First-principles data

r²SCAN predicts that LiInW2O8 (lithium indium double tungstate) in C2/c, no. 15 has an electronic part of the relative permittivity at the r²SCAN level of 4.36. r²SCAN+U+rVV10 predicts that the copper ruthenium oxide Cu2RuO5 in I4mm, no. 107 has a sliding energy barrier of 2.26 meV Å⁻². r²SCAN predicts that intermetallic ZrZn2Ga (0 0 1) in P4/mmm, no. 123 (remark: on the ZrGa side of (001), with the saddle 0.23 eV below the gas) has a ΔE‡_diss from H2O(g) (r²SCAN) of 0.00 eV. LDA predicts that TiNb5C6 in C2/m has an incompressibility of 326 GPa. HSE06 gives hexagonal barium aluminum oxide in P63, no. 173 a calculated direct gap Eg^dir of 5.85 eV and a calculated E_gap with SO coupling of 5.80 eV. In experiments on it, the optical gap is 6.5 eV (roughly, at 10 K, by ultraviolet excitation spectroscopy, on a powder). G0W0@r²SCAN (with r²SCAN's spin-orbit coupling added) gives the strontium aluminum arsenide Sr3Al2As4 in C2/c, no. 15 a calculated lowest direct G₀W₀ quasiparticle gap including SOC of 2.20 eV and a calculated direct QP gap minus fundamental QP gap (G_0W_0, SOC included) of 0.00 eV. HSE06 gives defect chalcopyrite ZnGa2Te4 in I-4 a calculated direct gap Eg^dir of 1.98 eV and a calculated E_gap with SO coupling of 1.51 eV. When it is measured, the band gap is 1.35 eV (defect chalcopyrite, 298 K). r²SCAN gives the (001) surface of Ag2MgSnTe4 in I-42m a specific surface energy of 0.2 J/m^2.